Computed values

crystal & space group & case & method & remark & result & measured \\
\hline
VSnS₃Te & P3m1 & neutral vacant vanadium site (Va_V), 24-atom cell & HSE06+D3(BJ) & - & D(E) averaged from about 0.4 eV below to about 0.4 eV above E_F 0.111 states/eV per atom; DOS spin polarization near E_F 9.69 %; cell spin magnetic moment 3.001 μ_B; maximum atom-resolved spin moment 1.245 μ_B & - \\
rock-salt InP & - & Pd at the In position (PdIn), 1 in 16 & HSE06 & - & D(E) averaged from about 0.4 eV below to about 0.4 eV above E_F 0.341 states/eV per atom & - \\
ordered Cd₀.₇₅Hg₀.₂₅S₀.₅Se₀.₅ & R3m & - & PBEsol & - & heat of formation -0.49 eV/atom & - \\
Ge₂SeO₃ & P2₁ & - & PBEsol & - & conduction-band effective mass 0.38 mₑ & - \\
Na₂YBiTe₄ & P2/m & Pb at the Bi position (PbBi), 1 in 4 & PBEsol & - & computed max. energy gap near E_F 1.419 eV; computed occupied-unoccupied gap 0.000 eV & - \\
RbNaS & P4/nmm & Pb at the Na position (PbNa), 1 in 8 & PET-OMat-S (machine-learned potential) & - & ΔE_sub 2.34 eV & - \\
cubic PdSe₂ & - & Ca at the Pd position (CaPd), 1 in 8 & r2SCAN & - & computed occupied-unoccupied gap 0.000 eV & - \\
Nb₂CN & P3m1 & neutral interstitial H (Hᵢ), 32-atom cell & HSE06 & - & D(E) averaged from about 0.4 eV below to about 0.4 eV above E_F 0.292 states/eV per atom & - \\
Mn₂NiO₈ & - & 2D slab & r2SCAN & - & maximum atom-resolved spin moment 1.514 μ_B & - \\
Sc6IrRh3Cu2 & Cm & - & LDA & doubtful: it includes the strain energy of another functional's geometry & excess enthalpy over a mechanical mixture of Cmmm Sc₃Ir₂Cu and Cmmm Sc₃Rh₂Cu -2.876 meV atom⁻¹ & - \\
Zr2MoB6 & P6/mmm & - & r2SCAN & - & average volume per atom 9.7 Å³/atom & - \\
LuGe₂TaO₈ & I-4 & N at the O position (NO) (site 2 of 2), 1 in 16 & DD-r2SCANH & - & computed max. energy gap near E_F 3.881 eV; computed occupied-unoccupied gap 3.881 eV; cell spin magnetic moment 1 μ_B; maximum atom-resolved spin moment 0.677 μ_B & - \\
Au7AgGa2Sb2 & I4/mmm & neutral C interstitial, 24-atom cell, from the pure elements & TM & doubtful: it includes the strain energy of another functional's geometry & formation energy E_f 2.83 eV & - \\
Ag₂CrO₂ & - & slab cut parallel to the (10-10) plane, about 10 Å thick, with Na for the outermost Ag & HSE06 & - & computed band gap 0.00 eV & - \\
C15 NbCo₂ & Fd-3m & - & r2SCAN & - & average volume per atom 12.4 Å³/atom & volume = 12.95 Å³/atom (diffraction) \\
Hf₃S₂SeTe₃ & P31m & - & HSE06+D3(BJ) & - & computed band gap 0.32 eV & - \\